Benchmark for D022 VPd3 (I4/mmm)

Lattice constant a
- experiment: 3.847 Å (D022)
- calculated, r2SCAN: 3.856 Å
- calculated, PBEsol: 3.814 Å

Longitudinal speed of sound
- experiment: 5.14 km/s (by ultrasonic measurement, on a polycrystal)
- calculated, r2SCAN: 5.21 km/s

Volume
- experiment: 14.34 Å³/atom (diffraction)
- calculated, PBE: 14.72 Å³/atom
- calculated, MACE-MPA-0 (machine-learned potential): 14.82 Å³/atom
- calculated, r2SCAN: 14.49 Å³/atom
- calculated, PBEsol: 14.02 Å³/atom
- calculated, LDA: 13.68 Å³/atom
- calculated, CHGNet 0.3.0 (machine-learned potential): 14.8 Å³/atom
- calculated, SevenNet-l3i5 (machine-learned potential): 14.73 Å³/atom
- calculated, WC: 14.08 Å³/atom
- calculated, PET-OMat-S (machine-learned potential): 14.62 Å³/atom
- calculated, vdW-DF2: 16.02 Å³/atom
- calculated, MEAM (force field): 14.51 Å³/atom

Transverse speed of sound
- experiment: 2.66 km/s (by ultrasonic measurement, on a polycrystal)
- calculated, r2SCAN: 2.68 km/s

Lattice constant c
- experiment: 7.753 Å (diffraction)
- calculated, r2SCAN: 7.785 Å
- calculated, PBEsol: 7.703 Å